Simulation summary

| compound | space group | case | functional | remark | result | experiment |
|---|---|---|---|---|---|---|
| monoclinic MgBeMn₂Te₄ | Cm, #8 | under uniaxial strain of +4.5% in the [010] direction, other dimensions fixed | PBEsol | - | computed E_gap 1.24 eV | - |
| orthorhombic MnFe₁₄Co | Cmmm, #65 | uniaxial strain ∥ [100]: +0.5% | PET-OMat-S (machine-learned potential) | - | ΔE vs. the undeformed cell 0.141 meV atom⁻¹; applied uniaxial stress (σ > 0 for tension) 0.776 GPa | - |
| orthorhombic TiSe₂ | Pnma, #62 | - | PET-MAD-S 1.6 (machine-learned potential) | doubtful: it includes the strain energy of another functional's geometry | formation energy per atom -1.23 eV per atom | - |
| orthorhombic Ti₅Co₆Ni | Immm, #71 | - | MACE-MPA-0 (machine-learned potential) | - | formation energy per atom -0.37 eV per atom | - |
| rhombohedral InH₃ | R3̄c, #167 | at p = 10 GPa | r2SCAN | - | a-axis length 4.477 Å; unit-cell edge length c 12.66 Å; volumetric mass density 5.341 g/cc; mean nearest-neighbour (NN) spacing 1.884 Å; In-site bond length averaged over the 6 nearest neighbours 1.884 Å | - |
| vacancy-ordered double perovskite Rb2SeBr6 | Fm-3m | at 4 GPa | mTASK | - | CBM effective mass 0.35 m_e | - |
| monoclinic SnS₂O₈ | C2/m, #12 | - | r2SCAN+rVV10 | - | strong-absorption onset (α = 10 μm⁻¹) 4.902 eV; spectral reflectance at 589 nm 7.226 %; real refractive index (589 nm) 1.735; k at 589 nm 0.000; real refractive index (193 nm) 1.850; k at 193 nm 0.247 | - |
| orthorhombic C₄H₁₂CdI₂N₄Se₄ | Fdd2, #43 | - | DD-r2SCANH | - | computed E_g (direct) 4.163 eV | - |
| hexagonal Ru₇Ge₃Si | P6̄m2, #187 | - | PBEsol | without LO-TO splitting | top zone-centre optical mode 390 1/cm | - |
| CHI3 | P63 | at 8 GPa | TASK | - | m_h* (harmonic average over directions) 0.479 m_e | - |
| tetragonal Nb₃Zn₂ | I4/mmm, #139 | - | r2SCAN+SOC | - | formation energy per atom 0.05 eV per atom | - |
| trigonal ordered Mo₀.₂₅W₀.₇₅Se₁.₇₅Te₀.₂₅ | P3m1, #156 | - | rev-vdW-DF2 | - | formation energy per atom -0.49 eV per atom | - |
| tetragonal Sc₅IrGa₂ | I4/mmm, #139 | - | r2SCAN+SOC | - | computed E_gap 0.00 eV | - |
| orthorhombic S | Cmme, #67 | - | r2SCAN+D3(BJ)+SOC | - | m_h* (harmonic average over directions) 0.596 m_e | - |
| rhombohedral Bi₃SbS₂Te₄ | R3m, #160 | -3.6% (0001) biaxial strain, out-of-plane dimension fixed | rev-vdW-DF2 | - | computed E_gap 0.39 eV | - |
| tetragonal Pd₆AuCu | P4/mmm, #123 | - | EAM (force field) | - | elastic stiffness coefficient c44 67.63 GPa; ν_VRH 0.385; polycrystalline longitudinal sound velocity 4.360 km s⁻¹; polycrystalline shear wave velocity 1.889 km s⁻¹; elastic-constant Debye temperature T_D 259.2 K | - |
| monoclinic C₁₈H₈N₄O₂ | C2/m, #12 | - | r2SCAN+D4 | doubtful | CBM effective mass 1.48 m_e | - |
| Pt2Cu2Mn | R-3m | - | r2SCAN+rVV10 | not the ground state | formation energy per atom -0.05 eV per atom | - |
| PtNi | Pmmn | +1% uniaxial strain along [001] | CHGNet 0.3.0 (machine-learned potential) | - | ΔE vs. the undeformed cell 0.326 meV atom⁻¹; applied uniaxial stress (σ > 0 for tension) 0.718 GPa | - |
| cubic Kr | Fm3̄m, #225 | ε_biax = +1% in the (111) plane | SCAN | - | computed E_gap 7.99 eV | unstrained Kr (solid, Fm-3m): band gap 11.7 eV (20 K, optical absorption) |
| tetragonal Ba₂FePbS₆ | P4/mmm, #123 | - | HSE06 | - | net spin moment 0.42 μB per atom | - |
| monoclinic TiWRu₂Si₄ | P2/m, #10 | lattice parameters set to TiWNi₂Si₄ values | PBEsol | - | electronic density of states near the Fermi level (within about 0.2 eV) 0.623 states/eV per atom | - |
| orthorhombic Nb₂WMo₄ | Fmm2, #42 | at p = 6 GPa | r2SCAN | - | electronic density of states near the Fermi level (within about 0.2 eV) 0.513 states/eV per atom | - |
| orthorhombic C₂N₂Te₃ | Pnma, #62 | - | HSE06 | - | CBM effective mass 0.63 m_e | - |
| rhombohedral WNi₂Si₃ | R3m, #160 | - | BEEF-vdW | - | electronic density of states near the Fermi level (within about 0.2 eV) 0.420 states/eV per atom | - |
| tetragonal MnRu₂PtNi₄ | P4/mmm, #123 | - | LDA | - | net spin moment 0.19 μB per atom | - |
| rhombohedral BaBi₂Al₂O₇ | R32, #155 | - | PBEsol | - | computed E_g (direct) 3.351 eV | - |
| Sn7S2Se2Te3 | C2/m | - | PET-OMAD-S (machine-learned potential) | - | volume per atom 27.5 Å³ per atom | - |
| rhombohedral Rh | R3̄m, #166 | at p = 6 GPa | r2SCAN | - | electronic density of states near the Fermi level (within about 0.2 eV) 1.440 states/eV per atom; Fermi velocity averaged over the Fermi surface 4.214 10⁵ m/s | - |
| monoclinic Na₂CdCl₄ | C2/m, #12 | - | PBEsol+D3(BJ) | - | formation energy per atom -1.81 eV per atom | - |
| trigonal ZrSn₂O₆ | P3̄1m, #162 | - | PBEsol | - | elastic stiffness coefficient c33 223.5 GPa; elastic stiffness coefficient c44 127.1 GPa; ν_VRH 0.288; polycrystalline longitudinal sound velocity 7.063 km s⁻¹; polycrystalline shear wave velocity 3.851 km s⁻¹; elastic-constant Debye temperature T_D 554.9 K | - |
| tetragonal Ga₂Se₂Te | I4₁md, #109 | ε_biax = -1.5% in the (001) plane | r2SCAN | - | volume per atom 28.5 Å³ per atom | unstrained Ga2Se2Te (I41md): volume 28.26 Å³/atom (diffraction) |